* rock-salt BaO: LDA harmonic average of the effective mass of holes over crystal directions 0.931 m0
* loellingite FeAs2, -1.5% [100] uniaxial strain: PBEsol (remark: doubtful: the gap is so narrow that the bands may be inverted) harmonic average of the effective mass of holes over crystal directions 0.618 m0
* ordered Ga0.25Al0.75N in #121: WC (remark: doubtful) harmonic average of the effective mass of holes over crystal directions 0.605 m0
* rock-salt MgS in Fm-3m, at 10 GPa: revTPSS harmonic average of the effective mass of holes over crystal directions 0.499 m0
* wurtzite AlN in P63mc: LDA harmonic average of the effective mass of holes over crystal directions 0.683 m0
* beryllium cadmium zinc telluride (BeCdZnTe3) in #156: PBE harmonic average of the effective mass of holes over crystal directions 0.256 m0, shear modulus (VRH average) 21.01 GPa, isotropic Young's modulus in the Voigt–Reuss–Hill (VRH) scheme 54.29 GPa, second-order elastic constant C11 71.34 GPa, second-order elastic constant C12 27.60 GPa
* wurtzite MgSe in P63mc, -1% biaxial strain in the (0001) plane: GLLB-SC harmonic average of the effective mass of holes over crystal directions 0.689 m0
* InAlP2 in P-4m2: GLLB-SC harmonic average of the effective mass of holes over crystal directions 0.302 m0
* Ca4SO3 in #221: PBE harmonic average of the effective mass of holes over crystal directions 0.752 m0, shear modulus (VRH average) 59.65 GPa, isotropic Young's modulus in the Voigt–Reuss–Hill (VRH) scheme 144.2 GPa, highest Γ-point phonon frequency of the simulation cell 431.8 cm^-1, isotropic Poisson ratio (VRH) 0.209, longitudinal sound velocity vl (polycrystalline) 7.384 km/s
* In2BP3 in #119: PBEsol (remark: doubtful: the gap is so narrow that the bands may be inverted) harmonic average of the effective mass of holes over crystal directions 0.173 m0
* wurtzite ZnS in #186: LDA harmonic average of the effective mass of holes over crystal directions 0.411 m0 [experiment: hole mass = 1.4 m_e (along c, top)]
* w-BN in P63mc: revPBE+D3(BJ) harmonic average of the effective mass of holes over crystal directions 0.693 m0